DFT results

According to PET-OMAD-S (machine-learned potential), Co2Si (P63/mmc) (at 16 GPa) has a volume of 9.7 Å³ per atom. When Co2Si (Pnma) at ambient pressure is measured, the volume is 10.89 Å³/atom (diffraction).
According to DFT-PBEsol, NiAl intermetallic (P-6m2, no. 187) has a volume of 12.2 Å³ per atom. Experiment gives NiAl (Pm-3m) a volume of 11.96 Å³/atom (diffraction).
According to rigid-ion Morse (force field), barium strontium zirconium oxide (BaSrZr2O6) (Cmcm, no. 63) (+1.6% equibiaxial strain in (001)) has a volume of 14.9 Å³ per atom.
At the GFN1-xTB (tight binding) level, tantalum molybdenum sulfide (TaMo3S8) (Imm2, no. 44) (+3% equibiaxial strain in (010)) (remark: doubtful: it relaxed to a cell whose proportions differ from the given one's by over 8%) shows a volume of 18.3 Å³ per atom.